Computed values

Sc3Zn6TlK2O12 (C2/m, No. 12) / DFT-r2SCAN / shear modulus 56 GPa / Young's modulus 146 GPa
MgTe (Fm-3m) / r²SCANh / volume 26.3 Å³/atom [lab value: MgTe (P63mc): volume = 32.42 Å³/atom (diffraction)]
WTi (Cmmm, No. 65), (010) surface plane / DFT-r2SCAN / work function 4.58 eV
ZnLi4P2 (R3m, No. 160) / r²SCAN+rVV10, at 300 K with vibrations / volume at 300 K with vibrations by r2SCAN 14.42 Å³ per atom
V3Mg4NaO12 (I-42d, No. 122) / r²SCAN, of the electrons alone, at long wavelengths / birefringence 0.072 / refractive index 1.859
ZnPd4IrGe (P4/mmm, No. 123) / DFT-r2SCAN / density 11.71 g/cm³ / energy above competing phases 242 meV/atom / cohesive energy 4.30 eV/atom / states at Fermi level 0.69 per eV per atom
AlGa2Cu3O6 (P63/mcm, No. 193) / r²SCAN+U / shear modulus 69 GPa / Young's modulus 183 GPa
rock-salt YN / DFT-HSE06 / magnetic moment 0.00 μB/atom
B19 MoRh (Pmma) / DFT-r2SCAN / bulk modulus 287 GPa
Na5C2N7 (I4/mmm, No. 139) / DFT-r2SCAN / formation energy -0.47 eV/atom
GaHgSi5As3 (P1, No. 1) / G0W0 with spin-orbit coupling / calculated band gap 1.42 eV
BeSeO4 (C2221, No. 20) / r²SCAN+rVV10 / density 3.53 g/cm³ / energy above competing phases 6 meV/atom / cohesive energy 4.46 eV/atom
MgIr2Sn2 (Pmmn) / DFT-r2SCAN / magnetic moment 0.00 μB/atom
TiFe8Ru2Si9 (R-3m) / DFT-PBEsol / bulk modulus 262 GPa
PdTl2As2Se5 (C2/c, No. 15) / r²SCAN+rVV10 / calculated band gap 0.78 eV
NaC4 (Immm, No. 71) / r²SCAN+rVV10 / magnetic moment 0.00 μB/atom